Computed values

Compound	Space group	Case	Functional	Calculated electronic band gap [eV]	lab value
SrAlSiH	P3m1	(11-20) surface, 4.2 Å film	HSEsol	1.0	bulk SrAlSiH (P3m1): band gap = 0.63 eV (powder, optical absorption)
Ti2CF2	P-3m1	-	HSE06+D3(BJ)	0.0	-